Computed values

Fe3Co2Pd (No. 164) was studied in EAM (force field), where its shear modulus (Hill average) equals 62.43 GPa, its Young's modulus (Hill average) equals 168.3 GPa, its elastic constant C11 equals 305.1 GPa, its elastic constant C12 equals 137.5 GPa, its elastic constant C13 equals 110.1 GPa and its elastic constant C33 equals 336.9 GPa.

BiRuSc2O6 (No. 146) was studied in SevenNet-l3i5 (machine-learned potential), where its shear modulus (Hill average) equals 43.87 GPa, its Young's modulus (Hill average) equals 119.4 GPa, its elastic constant C11 equals 220.0 GPa, its elastic constant C12 equals 137.3 GPa, its elastic constant C13 equals 110.0 GPa and its elastic constant C33 equals 159.6 GPa.

TaHf2VC2 (No. 8) was studied in PET-OMAD-S (machine-learned potential), where its shear modulus (Hill average) equals 82.19 GPa, its Young's modulus (Hill average) equals 212.4 GPa, its Poisson's ratio (Hill average) equals 0.292, its longitudinal speed of sound in a polycrystal equals 4.805 km/s, its transverse speed of sound in a polycrystal equals 2.603 km/s and its elastic Debye temperature equals 359.0 K.

Within Stillinger-Weber (force field), HgZnSSe (P3m1) is found to have a shear modulus (Hill average) of 28.29 GPa, a Young's modulus (Hill average) of 74.88 GPa, an elastic constant C11 of 109.7 GPa, an elastic constant C12 of 52.44 GPa, an elastic constant C13 of 48.57 GPa and an elastic constant C33 of 117.1 GPa.

ZrGeSi2O8 (No. 5) was studied in MACE-MPA-0+D3(BJ) (machine-learned potential), where its shear modulus (Hill average) equals 17.07 GPa, its Young's modulus (Hill average) equals 34.73 GPa, its Poisson's ratio (Hill average) equals 0.017, its longitudinal speed of sound in a polycrystal equals 3.327 km/s, its transverse speed of sound in a polycrystal equals 2.332 km/s and its elastic Debye temperature equals 303.4 K.

MoSnSe4 (No. 74) was studied in MACE-MPA-0 (machine-learned potential), where its shear modulus (Hill average) equals 12.82 GPa, its Young's modulus (Hill average) equals 33.01 GPa, its Poisson's ratio (Hill average) equals 0.288, its longitudinal speed of sound in a polycrystal equals 2.759 km/s, its transverse speed of sound in a polycrystal equals 1.506 km/s and its elastic Debye temperature equals 168.8 K.

wurtzite InSb (P63mc) was studied in PET-OMat-S (machine-learned potential), where its shear modulus (Hill average) equals 19.25 GPa, its Young's modulus (Hill average) equals 49.76 GPa, its elastic constant C11 equals 67.13 GPa, its elastic constant C12 equals 30.55 GPa, its elastic constant C13 equals 20.93 GPa and its elastic constant C33 equals 81.01 GPa. Experimentally, InSb (F-43m) has a shear modulus of 22.1 GPa (isotropic average of measured elastic constants). Experimentally, InSb (zincblende, F-43m) has a Young's modulus of 61.9 GPa (isotropic polycrystal average).

Within SevenNet-0 (machine-learned potential), Sc2YInO6 (Cm) is found to have a shear modulus (Hill average) of 30.40 GPa, a Young's modulus (Hill average) of 84.48 GPa, a Poisson's ratio (Hill average) of 0.390, a longitudinal speed of sound in a polycrystal of 5.918 km/s, a transverse speed of sound in a polycrystal of 2.516 km/s and an elastic Debye temperature of 355.9 K.